At the DFT (LDA) level, GaAl3Sb3As (space group Pm, monoclinic) shows a min. optical phonon freq. at Γ (imag. as negative) of 45.37 cm^-1. According to DFT-HSE06, BaYAgS2Se (space group Cmcm) has a min. optical phonon freq. at Γ (imag. as negative) of 32.65 cm^-1. At the DFT-PBEsol level, CaTaVO6 (space group Cm, monoclinic) (remark: doubtful) shows a unit cell dimension a of 10.74 Å and an interaxial angle β in the conventional cell of 100.9 deg. At the DFT-r2SCAN level, PbLaAuSeTe2 (space group Cmcm) (on the lattice of PbLaAgSeTe2) shows a calculated smallest direct gap of 1.009 eV. According to AM05+U, TiPd2O6 (space group P-31m, trigonal) (in the ZrPd2O6 lattice) has a calculated smallest direct gap of 0.746 eV. At the DFT-PBEsol level, Sn2Ge3S2Te3 (space group Cm, monoclinic) (-0.5% axial strain in the [100] direction) shows an E_strain of 0.089 meV atom⁻¹ and a uniaxial stress (tension positive) of -0.225 GPa. According to DFT-PBEsol, Ca4As2ClI (space group R-3m, rhombohedral) has an elastic stiffness coefficient c13 of 20.00 GPa, an elastic stiffness coefficient c33 of 49.50 GPa, an elastic stiffness coefficient c44 of 19.10 GPa, a Poisson's ratio (Voigt–Reuss–Hill average) of 0.252, a longitudinal sound velocity v_l (polycrystalline) of 4.189 km/s and a speed of sound (shear waves, polycrystal) of 2.412 km/s. At the optB88-vdW level, Fe2NiGa (space group F-43m) shows a ΔH_f of -0.16 eV/atom. At the DFT-PBEsol level, KIO3 (space group R3c, rhombohedral) shows a cell volume per atom of 17.2 Å³/atom. Measurements on KIO3 (P1) find a volume of 17.76 Å³/atom (diffraction). According to DFT-r2SCAN, As3AlN3Sb (space group Cm, monoclinic) has a cell volume per atom of 16.9 Å³/atom. At the DFT-PBEsol level, CdZnSi2Sb2P2 (space group C2) shows a ΔH_f of -0.03 eV/atom. At the MACE-MPA-0+D3(BJ) (machine-learned potential) level, Ga3P2As (space group P3m1, trigonal) (under biaxial strain of -1.5% in the (0001) plane) shows an E_strain of 5.172 meV atom⁻¹ and a mean in-plane stress (negative in compression) of -2.661 GPa. According to DFT (LDA), NaAlS2 (space group C2/c, monoclinic) has a cell volume per atom of 20.0 Å³/atom. According to SevenNet-l3i5 (machine-learned potential), Ta2NiPdAl2 (space group C2/m) has a ΔH_f of -0.48 eV/atom. According to DFT-PBEsol, Ba2MgAgAu4Zn4 (space group C2/m, monoclinic) has a θ_D^el of 193.3 K. At the DFT-PBEsol level, SrCu3Ag2 (space group Imm2, orthorhombic) shows a mean density of states in a window of roughly ±0.4 eV centred on E_F of 0.412 states/eV per atom, a highest Γ-point phonon frequency of the simulation cell of 246.5 cm^-1 and a SrAg5–SrCu5 mixing energy (F-43m endmembers as reference) of 61.07 meV atom⁻¹.